1. SrBe2P2 (I4/mmm): HSEsol atomic volume 16.4 Å³ per atom
2. molybdenum cobalt phosphide MoCoP₂ (P6₃/mmc): r2SCAN atomic volume 13.1 Å³ per atom
3. lithium iridium oxide LiIrO₃ (Fddd): r2SCAN atomic volume 11.1 Å³ per atom
4. LuOs₂Be₄ intermetallic (P4₂/mnm): r2SCAN atomic volume 12.5 Å³ per atom
5. Ac₂Co₁₇ intermetallic (R3̄m): PBE atomic volume 13.6 Å³ per atom
6. Y3Sn2Si (Cmcm): r2SCAN atomic volume 25.6 Å³ per atom
7. AgNiFeF6 (P42nm): r²SCAN+U atomic volume 12.9 Å³ per atom
8. InSb₂S₄Cl (C2/m): PBE atomic volume 26.0 Å³ per atom; vs observed: volume 24.32 Å³/atom (293 K, diffraction)
9. strontium manganese chromium oxide Sr₂MnCrO₆ (I4/mmm): r²SCAN+U atomic volume 11.1 Å³ per atom
10. Pt₂Pb intermetallic (Fd3̄m): r2SCAN atomic volume 19.1 Å³ per atom
11. cesium silver chloride Cs₃AgCl₄ (P4̄m2): r²SCAN+rVV10 atomic volume 32.0 Å³ per atom
12. rubidium hexafluorotantalate(V) (R3̄): r2SCAN atomic volume 16.2 Å³ per atom
13. LuAgOSe (Pcca): r²SCAN+D4 atomic volume 17.6 Å³ per atom
14. Zr2Pt2GaSb (Pmn21): r²SCAN+D3 atomic volume 20.5 Å³ per atom
15. Nb₃B₃C (Cmcm): PBE atomic volume 10.5 Å³ per atom; vs observed: volume 10.47 Å³/atom (diffraction)
16. Cs2PtAs2 (Cmcm): r²SCAN+rVV10 atomic volume 33.1 Å³ per atom